FeRh₆Pt₅ in Immm by DFT (r2SCAN) -> highest spin moment in any atom-centred sphere 3.44 μ_B
Cs2MnBr4 in Pnma by r2SCAN+U+rVV10 -> highest spin moment in any atom-centred sphere 4.38 μ_B, min E(other magnetic orders) − min E(altermagnetic orders) -0.6 meV per magnetic atom
Co₅(TeO₃)₄Br₂ in C2/c by r2SCAN+U+rVV10 -> highest spin moment in any atom-centred sphere 2.58 μ_B, min E(other magnetic orders) − min E(altermagnetic orders) -1.8 meV per magnetic atom
Ni3MnSe8 in R-3m by r2SCAN+rVV10 -> highest spin moment in any atom-centred sphere 3.07 μ_B
Ti₂Si in Pnma by DFT (r2SCAN) -> highest spin moment in any atom-centred sphere 0.60 μ_B, min E(other magnetic orders) − min E(altermagnetic orders) -8.3 meV per magnetic atom
Cr₆RuSi in Pm3̄ by DFT (r2SCAN) -> highest spin moment in any atom-centred sphere 1.86 μ_B
BaCrSn₂F₈ in P1̄ by r2SCAN+U+rVV10 -> highest spin moment in any atom-centred sphere 2.97 μ_B
NiSe₂O₅ in C2/c by r2SCAN+U -> highest spin moment in any atom-centred sphere 1.72 μ_B
MgNiPuO₆ in C2/c by r2SCAN+U -> highest spin moment in any atom-centred sphere 1.25 μ_B
UAu₂ in P6/mmm by DFT (r2SCAN) -> highest spin moment in any atom-centred sphere 2.39 μ_B [expt.: ordered moment 1 μB (for U, 2 K, magnetometry and neutron diffraction)]
Ti₆Pd₅Au in Immm by DFT (r2SCAN) -> highest spin moment in any atom-centred sphere 0.69 μ_B, min E(other magnetic orders) − min E(altermagnetic orders) -17 meV per magnetic atom
CaV₂O₄ in R3m by r2SCAN+U -> highest spin moment in any atom-centred sphere 1.53 μ_B [expt.: CaV2O4 (monoclinic distorted CaFe2O4-type, P21/c): ordered moment 1.01 μB (single crystal, for V, 6 K, single-crystal neutron diffraction)]
La₈FeIn₂ in C2/m by DFT (r2SCAN) -> highest spin moment in any atom-centred sphere 1.81 μ_B
GdTiO3Cl in C2/m by DFT (r2SCAN) -> highest spin moment in any atom-centred sphere 6.82 μ_B
YCoRu in Imma by DFT (r2SCAN) -> highest spin moment in any atom-centred sphere 1.67 μ_B, avg. spin splitting (VBM − 1 eV to VBM) 0.224 eV, average spin splitting in the lowest 1 eV of unoccupied states 0.17 eV, maximum spin polarisation of the current 73 %, min E(other magnetic orders) − min E(altermagnetic orders) 19 meV per magnetic atom
La₃Co₃Ga in Cmcm by DFT (r2SCAN) -> highest spin moment in any atom-centred sphere 1.55 μ_B, min E(other magnetic orders) − min E(altermagnetic orders) -119 meV per magnetic atom